Calculated properties

HSE12s predicts that Ga₂In₂ScN₅ (R3m) has a calculated largest gap near EF of 1.682 eV and a calculated ε(lowest unoccupied) − ε(highest occupied) of 1.682 eV.
vdW-DF3-opt1 predicts that the (101̄0) face of Cu₃LaGe₂ (P6₃/mmc) (10.6 Å film) has a work function φ of 4.46 eV.
rMS-RPBEl gives lead incorporated on the tin sublattice in SnHf₂S₃Se₃ (P3m1) (1 in 4) (remark: doubtful: it includes the strain energy of another functional's geometry) a substitution energy E_sub of 1.35 eV.
GW (G₀W₀@r²SCAN) predicts that In₄Se₃S (Pm) has a calculated largest gap near EF of 1.385 eV and a calculated ε(lowest unoccupied) − ε(highest occupied) of 1.385 eV.
Stillinger-Weber (force field) predicts that Zn₄CdS₅ (Imm2) has an isotropic shear modulus μ (Hill approximation) of 26.98 GPa, a Young's modulus E in the Hill approximation of 72.38 GPa, a Poisson's ratio (Voigt–Reuss–Hill average) of 0.341, a polycrystalline longitudinal sound velocity of 5.118 km/s, a polycrystalline shear wave velocity of 2.512 km/s and a Debye temperature derived from elastic moduli of 305.6 K.
PBEsol predicts that the (112̄0) face of Zn₄HgSe₂Te₃ (R3m) (4.2 Å film) has a γ_surf of 0.21 J/m².
r2SCAN gives the (112̄0) face of AlBAs₂ (R3m) (5.5 Å film) a calculated band-gap energy of 0.00 eV.
LDA predicts that Al₈Sc₃La (P3m1) has a density of electronic states g(E) within roughly 0.4 eV on either side of the Fermi level of 0.591 states/eV per atom.
r2SCAN predicts that gold incorporated on the titanium sublattice in AgTi₂ (I4/mmm) (1 in 18) has a density of electronic states g(E) within roughly 0.4 eV on either side of the Fermi level of 0.765 states/eV per atom.
vdW-DF3-opt1 gives Sc2SiTe (R-3m) (remark: doubtful: it includes the strain energy of another functional's geometry) a formation energy from the elements of -0.99 eV atom⁻¹.
PBEsol predicts that O substituting for N in Ti4MoC4N (R-3m) (1 in 4) has a substitution energy E_sub of -1.67 eV.
HSE06 predicts that tin incorporated on the tantalum sublattice in Mo₃W₂Ta (P4/mmm) (1 in 4) has a density of electronic states g(E) within roughly 0.4 eV on either side of the Fermi level of 0.425 states/eV per atom.
AM05 gives a neutral Au vacancy in Ta3Au2 (I4/mmm) (25-atom cell) a density of electronic states g(E) within roughly 0.4 eV on either side of the Fermi level of 0.616 states/eV per atom.
LDA gives Mn₂PbBr₆ (C2/m) an atomic volume of 27.6 Å^3/atom.
r²SCAN+SOC predicts that a neutral silicon interstitial in Sn₃Ge₃Si (Imm2) (28-atom cell) has a density of electronic states g(E) within roughly 0.4 eV on either side of the Fermi level of 0.170 states/eV per atom.
HSE06 gives GaIn₃MgBa (P3m1) (remark: doubtful: it includes the strain energy of another functional's geometry) an energy of mixing ΔE_mix (reference states: BaMgGa₄ and BaMgIn₄, both in space group P6/mmm) of 18.55 meV per atom.
r2SCAN predicts that the (001) face of RhTi₃ (Cmcm) (8.8 Å film) has a work function φ of 4.26 eV.
HISS gives CdCu₂SiS₄ (I4̄2m) a calculated band-gap energy of 2.88 eV. Experimentally, CdCu2SiS4 (wurtz-stannite, Pmn21) has a band gap of 2.45 eV (300 K, indirect).
HSE06 gives silver incorporated on the titanium sublattice in orthorhombic lanthanum titanium trioxide (1 in 8) a density of electronic states g(E) within roughly 0.4 eV on either side of the Fermi level of 0.221 states/eV per atom.
HSE06 predicts that the (11-20) surface of NaFeH3 (P63/mmc) (7.5 Å film) (remark: doubtful: the cells may be in different spin or electronic states, so their differences needn't come from the stated change) has a density of electronic states g(E) within roughly 0.2 eV on either side of the Fermi level of 0.052 states/eV per atom, a spin polarization around the Fermi energy of 99.26 % and a largest atomic spin magnetic moment of 2.017 μB.
HSE06 predicts that the (010) surface of Ba3MgGe2 (Ibam) (7.7 Å film) (remark: doubtful: it includes the strain energy of another functional's geometry) has a γ_surf of 0.40 J/m².
r2SCAN predicts that the neutral palladium vacancy (13-fold site) in AlAg₂Pd₃ (C2/m) (36-atom cell) has an average outward displacement of the defect's nearest neighbors of -0.031 Å and a largest displacement magnitude among host-lattice atoms of 0.274 Å.
LDA predicts that gallium incorporated on the niobium sublattice (3-fold site) in hexagonal perovskite Nb₄Ba₅O₁₅ (1 in 4) has a total magnetization of the cell of 2 μB and a largest atomic spin magnetic moment of 0.637 μB.
r2SCAN gives the neutral zinc vacancy in ZnSr₂Ba (C2/m) (32-atom cell, from the pure elements) a defect formation energy of 0.71 eV.
HSE06 gives the (001) surface of BaTiS4 (C2/c) (11.1 Å film) a conduction band minimum below the vacuum level of 3.53 eV.
r2SCAN gives MgGa2O4 (R3m) a formation energy from the elements of -2.36 eV atom⁻¹.
PBEsol predicts that the neutral scandium vacancy (site 3 of 3) in Sc₅SiS₅ (C2/m) (44-atom cell) has a density of electronic states g(E) within roughly 0.4 eV on either side of the Fermi level of 0.183 states/eV per atom.
LDA predicts that Li₃PTe₄ (Pmn2₁) (remark: doubtful: it includes the strain energy of another functional's geometry) has a formation energy from the elements of -0.44 eV atom⁻¹.
PET-OMat-S (machine-learned potential) gives cubic perovskite strontium manganite an atomic volume of 11.7 Å^3/atom. As measured, SrMnO3 (P63/mmc) has a volume of 11.64 Å³/atom (diffraction).
PET-MAD-S 1.6+D3(BJ) (machine-learned potential) predicts that the (11-20) surface of FrKCl2 (R-3m) (4.7 Å film) has a γ_surf of 0.22 J/m².
LDA gives beta-InSe (P63/mmc) a harmonic mean of the directional hole effective masses of 0.092 m0. In experiments on InSe (γ, R3m), the hole mass is 0.17 m_e (along c, photoluminescence).
MGGAC predicts that the neutral aluminum vacancy (site 8 of 8) in Al₈Mo₂Ti (Cm) (33-atom cell) has a density of electronic states g(E) within roughly 0.4 eV on either side of the Fermi level of 0.352 states/eV per atom.